Simulation summary

formula	symmetry	method	V/N [Å^3/atom]	experiment
CdCl6Cs2Sr	Fm-3m, cubic	mBEEF	33.5	-
RuZn3	P63/mmc, hexagonal	LDA	12.8	RuZn3 (I4/mmm): volume = 13.80 Å³/atom (293 K, diffraction)